Formula  Symmetry  Case  Method  Remark  Cell volume per atom [Å³/atom]  lab value
ScSi2  P6/mmm, No. 191  -  PBEsol+U  -  16.5  volume = 15.02 Å³/atom (diffraction)
NaLi2AcP2  P-3m1, No. 164  (0001) biaxial strain, ε = -1.5%  DFT (r2SCAN)  -  19.9  -
Mn2Fe2N  P4/mmm, No. 123  -  HISS  -  12.6  -
SrNb2O6  Pbam, No. 55  -  DFT (r2SCAN)  -  13.4  SrNb2O6 (P21/c): volume = 13.18 Å³/atom (diffraction)
CaYCu2Ge2  P-3m1, No. 164  -  PET-OMat-S (machine-learned potential)  -  19.8  -
SrS  R3m, No. 160  -  DFT (PBEsol)  -  26.7  SrS (Fm-3m): volume = 27.14 Å³/atom (diffraction)
Tl2SBr6  Fm-3m, No. 225  -  hybrid DFT (HSE06)  -  31.4  -
CdHg3ZnS5  R3m, No. 160  under 0.5 GPa pressure  DFT (PBEsol)  -  23.8  -
ScInZn2Rh2O8  C2/m, No. 12  -  DFT (PBEsol)  -  11.4  -
Al3P2As  P-4m2, No. 115  under 4 GPa pressure  GFN1-xTB (tight binding)  -  20.4  -
Co3InAl2  P4/mmm  -  HSEsol  -  12.0  -
K2TeBr4I2  I4/m, No. 87  (001) biaxial strain, ε = -3%  DFT (PBEsol)  -  34.3  -
Ga2GeS  I-42d, No. 122  -  MACE-MPA-0 (machine-learned potential)  -  22.8  -
HfGe3O8  C2/m, No. 12  -  PET-OMat-S (machine-learned potential)  -  10.5  -
Cu3Sn  Pm-3m  -  vdW-DF3-opt1  -  14.0  Cu3Sn (Cmcm): volume = 14.29 Å³/atom (293 K, diffraction)
Zn3SnS2Se2  Cmmm, No. 65  -  DFT (PBEsol)  -  18.9  -
Co4P4Se3S  R3  -  LDA+U  -  13.5  -
KYIn2I6  R3, No. 146  -  DFT (r2SCAN)  -  46.7  -
HfFe5  Cmmm  -  SevenNet-0 (machine-learned potential)  doubtful: it relaxed to a cell whose proportions differ from the given one's by over 8%  12.9  -
SnSi7  P3m1  -  GFN1-xTB (tight binding)  -  23.1  -
La2Ag3Zn  Cm, No. 8  -  DFT (PBEsol)  -  22.7  -
Ge5Si3  R3m, No. 160  -  HSEsol  -  21.3  -
Nb7Au  P4/mmm, No. 123  under 8 GPa pressure  GFN1-xTB (tight binding)  -  16.9  -
tetragonal LaVO4  -  under 1.5 GPa pressure  hybrid DFT (HSE06)  -  14.9  LaVO4 (P21/c) at ambient pressure: volume = 13.91 Å³/atom (diffraction)
CaLiP  P63/mmc, No. 194  -  rMS-RPBEl  -  20.0  -
Ag2In2Se3S  Pm, No. 6  -  PET-OMat-S (machine-learned potential)  -  28.3  -
LiIrSe2  R-3m  +3% biaxial strain in the (11-20) plane  PET-OMAD-S (machine-learned potential)  -  18.7  -
LaRhP  P-6m2, No. 187  -  DFT (r2SCAN)  -  20.7  -
AgAuCuSbSe4  I-4  -  BEEF-vdW  -  27.3  -
Cd3HgSb4As4  R3m, No. 160  -  MACE-MPA-0 (machine-learned potential)  -  27.7  -
LaIrRh  Imma, No. 74  -  MACE-MPA-0 (machine-learned potential)  -  19.3  -
HBr phase III  -  under 0.5 GPa pressure  vdW-DF-cx  -  20.2  HBr (Cmc21) at ambient pressure: volume = 23.36 Å³/atom (diffraction)